Calculated properties

MACE-MPA-0 (machine-learned potential) run on MnFePt (space group Fmm2) finished: bulk modulus = 125 GPa
GFN1-xTB (tight binding) run on zinc-blende GaN (space group F-43m) finished: bulk modulus = 97 GPa [observed: GaN (hexagonal, P63mc): bulk modulus = 188 GPa]
SevenNet-0 (machine-learned potential) run on wurtzite CdS finished: bulk modulus = 52 GPa [observed: bulk modulus = 64.3 GPa]
CHGNet 0.3.0 (machine-learned potential) run on diamond (C) finished: bulk modulus = 319 GPa [observed: bulk modulus = 443 GPa (diamond)]
PET-OMat-S+D3(BJ) (machine-learned potential) run on Y2Sc3In2N7 (space group R3m) finished: bulk modulus = 180 GPa
PBE+D3 run on PbHgSe2 (space group R3m) finished: bulk modulus = 25 GPa
PBE run on tau-MnAl finished: bulk modulus = 131 GPa
SevenNet-l3i5+D3(BJ) (machine-learned potential) run on CsRbI2 (space group P4/mmm) finished: bulk modulus = 14 GPa
SevenNet-l3i5+D3(BJ) (machine-learned potential) run on Ba3HfTi2O9 (space group Amm2) finished: bulk modulus = 128 GPa
PBEsol run on CsBi2 (space group Fd-3m) finished: bulk modulus = 31 GPa
PET-OMAD-S (machine-learned potential) run on Cu6GaSn (space group Pmm2) finished: bulk modulus = 124 GPa
MACE-MPA-0 (machine-learned potential) run on AlInGa2O6 (space group P-3m1) finished: bulk modulus = 175 GPa
PBEsol run on CaSrTa2O6 (space group P4/mmm) finished: bulk modulus = 200 GPa
PET-MAD-S 1.6+D3(BJ) (machine-learned potential) run on cinnabar CdTe (space group P3221), cell parameters taken from HgTe (remark: doubtful) finished: bulk modulus = 40 GPa [observed: unstrained CdTe (cubic, F-43m): bulk modulus = 42.4 GPa (298 K)]
SevenNet-0 (machine-learned potential) run on RuCoGeSi (space group Pmn21) finished: bulk modulus = 154 GPa
PET-OMAD-S (machine-learned potential) run on Cd7S6Se (space group R3m) finished: bulk modulus = 59 GPa
PBEsol run on Ag2In2SeS3 (space group C2) finished: bulk modulus = 60 GPa
PBEsol run on LiNbO3-type LiTaO3 finished: bulk modulus = 132 GPa [observed: bulk modulus = 125.9 GPa (single crystal, 298 K, constant E, Reuss value from measured single-crystal elastic constants)]
WC run on diamond cubic Si (space group Fd-3m) finished: bulk modulus = 90 GPa [observed: bulk modulus = 98 GPa (diamond)]
SevenNet-l3i5 (machine-learned potential) run on SrCdO2 (space group R-3m), cell parameters taken from SrCaO2 finished: bulk modulus = 84 GPa
PBEsol run on InAlAsSb (space group Pmm2) finished: bulk modulus = 54 GPa
MACE-MPA-0 (machine-learned potential) run on FeMn2PtNi4 (space group P4mm) finished: bulk modulus = 151 GPa
SevenNet-0 (machine-learned potential) run on AgAl5Cu (space group P-6m2) finished: bulk modulus = 88 GPa
PET-MAD-S 1.6+D3(BJ) (machine-learned potential) run on BiSbI6 (space group R3) finished: bulk modulus = 12 GPa